Q: What does HSE06 hybrid DFT give for cubic NaLiS in P2_13?
A: The computed band gap is 3.88 eV.

Q: What does HSE06 hybrid DFT give for orthorhombic CsCdI3 in Cmmm?
A: The computed band gap is 3.92 eV.

Task: estimate the HSE06 hybrid DFT result for rhombohedral CsCd3ScTe5 in R3m.
Answer: computed band gap 1.84 eV

Task: estimate the HSE06 hybrid DFT result for hexagonal GeAs in P6_3mc.
Answer: computed band gap 0.05 eV
Measurements on GeAs (monoclinic layered, C2/m) find a band gap of 0.8 eV (single crystal, 77 K, scanning tunnelling spectroscopy).

Q: What does HSE06 hybrid DFT give for antifluorite Mg2Si?
A: The computed band gap is 0.56 eV.
In experiments on it, the band gap is 0.77 eV (antifluorite, 0 K).

Task: estimate the PBE+U result for orthorhombic PbNiO3 in Pnma.
Answer: computed band gap 0.06 eV

Q: What does r2SCAN+rVV10 give for rhombohedral Hf2Te3 in R-3?
A: The computed band gap is 0.00 eV.

Q: What does HSE06 hybrid DFT give for CrO3 in Ama2?
A: The computed band gap is 3.97 eV.
When CrO3 (phase not stated) is measured, the optical gap is 2.0 eV (crystalline phase).

Q: What does DFT (PBE) give for rhombohedral Co3Ni3Pt2 in R-3m?
A: The computed band gap is 0.00 eV.

Q: What does r2SCAN meta-GGA give for tetragonal Hf2NiGa8 in P4/mmm?
A: The computed band gap is 0.00 eV.

Q: What does HSE06 hybrid DFT give for rhombohedral FeVO3 in R-3?
A: The computed band gap is 1.65 eV.

Q: What does DD-r2SCANH give for CO2 in Pa-3?
A: The computed band gap is 12.20 eV.

Task: estimate the HSE06 with spin-orbit coupling result for monoclinic La2BiH3 in C2/m.
Answer: computed band gap 0.62 eV

Q: What does r2SCAN meta-GGA give for orthorhombic CaCoAs in Pnma?
A: The computed band gap is 0.00 eV.

Q: What does r2SCAN meta-GGA give for tetragonal TaO2F in P4/mmm?
A: The computed band gap is 2.02 eV.
When TaO2F (Pm-3m) is measured, the optical gap is 4.1 eV (powder, diffuse reflectance).

Q: What does HSEsol give for tetragonal AgBS2 in I-42d?
A: The computed band gap is 2.80 eV.

Q: What does HSE06 hybrid DFT give for CaBr2 in R-3m?
A: The computed band gap is 5.73 eV.

Task: estimate the r2SCAN meta-GGA result for trigonal KLaHf2S6 in P-31m.
Answer: computed band gap 2.41 eV

Q: What does HSE06 hybrid DFT give for rhombohedral Mg3Cd4TeS6 in R3?
A: The computed band gap is 2.73 eV.

Task: estimate the r2SCANh result for tetragonal TlBa2TaO6 in I4/m.
Answer: computed band gap 3.67 eV

Q: What does r2SCAN meta-GGA give for tetragonal La2PdCuGe6 in P4mm?
A: The computed band gap is 0.00 eV.

Task: estimate the HSE06 hybrid DFT result for orthorhombic Cs3ReO5 in Cmcm.
Answer: computed band gap 4.13 eV

Q: What does DFT (PBE) give for LaB2C2 in P4/mbm?
A: The computed band gap is 0.00 eV.

Q: What does HSE06 hybrid DFT give for tetragonal LiHfBiO in P4/nmm?
A: The computed band gap is 0.23 eV.

Q: What does r2SCAN meta-GGA give for tetragonal YTaO4 in I4_1/amd?
A: The computed band gap is 5.07 eV.
In experiments on YTaO4 (phase not stated), the optical gap is 5.1 eV (absorbance spectrum).

Task: estimate the GW (G₀W₀@HSE06) result for orthorhombic BiClF8 in Cmcm.
Answer: computed band gap 7.15 eV

Task: estimate the HSE06 hybrid DFT result for rhombohedral RbBiF6 in R-3.
Answer: computed band gap 5.92 eV

Task: estimate the r2SCAN+U result for tetragonal TlCoF4 in P4/mmm.
Answer: computed band gap 2.67 eV

Q: What does DD-RSH-CAM with spin-orbit coupling give for CsK2Sb in Fm-3m?
A: The computed band gap is 1.98 eV.
Experimentally, it has a band gap of 1.0 eV.

Q: What does r2SCAN+rVV10 give for orthorhombic Rb2BiAs in P2_12_12_1?
A: The computed band gap is 0.56 eV.

Q: What does r2SCAN meta-GGA give for orthorhombic ScMn2 in Cmcm?
A: The computed band gap is 0.00 eV.

Q: What does HSE06 hybrid DFT give for rhombohedral perovskite BiAlO3?
A: The computed band gap is 4.11 eV.